## rutile-type zirconium dioxide [P42/mnm, No. 136], F_O center, 25% F
LDA results
calculated width of the largest electronic gap close to EF: 3.127 eV
calculated highest occupied to lowest unoccupied eigenvalue gap: 0.000 eV
experiment: ZrO2 (phase not stated): band gap 5.8 eV (gate oxide)

## Al4 O8 Ti1 [C2/m, No. 12], Pb_Al center (4-fold site), 1 in 12
r2SCAN+rVV10 results
calculated width of the largest electronic gap close to EF: 1.457 eV
calculated highest occupied to lowest unoccupied eigenvalue gap: 0.503 eV

## In3 N5 Sc2 [R3m, No. 160]
LDA results
calculated width of the largest electronic gap close to EF: 0.934 eV
calculated highest occupied to lowest unoccupied eigenvalue gap: 0.934 eV

## Hf1 Pt2 S10 Sn2 [P3m1, No. 156], Ga_Sn center (site 1 of 2), 1 in 6
HSE results
calculated width of the largest electronic gap close to EF: 0.821 eV
calculated highest occupied to lowest unoccupied eigenvalue gap: 0.000 eV

## Hg1 Rb1 Sb1 Se3 [P21/c, No. 14], In_Hg center, 1 in 4
MVS results
remark: doubtful: the k-mesh, or the interpolation on it, may be too coarse
calculated width of the largest electronic gap close to EF: 1.188 eV
experiment: undoped Hg1 Rb1 Sb1 Se3 (P21/c): optical gap 1.7 eV (roughly, at an unstated temperature, by diffuse reflectance)

## Ba4 O10 Zr3 [I4/mmm, No. 139]
DD-RSH-CAM results
calculated width of the largest electronic gap close to EF: 5.957 eV
calculated highest occupied to lowest unoccupied eigenvalue gap: 5.957 eV

## S4 Sn1 Zr1 [P21, No. 4], Sc_Zr center, 1 in 4
WC results
calculated width of the largest electronic gap close to EF: 0.732 eV
calculated highest occupied to lowest unoccupied eigenvalue gap: 0.000 eV

## Ca1 Cl6 Li2 Pb1 [R3, No. 146]
DD-PBE0 results
calculated width of the largest electronic gap close to EF: 6.442 eV
calculated highest occupied to lowest unoccupied eigenvalue gap: 6.442 eV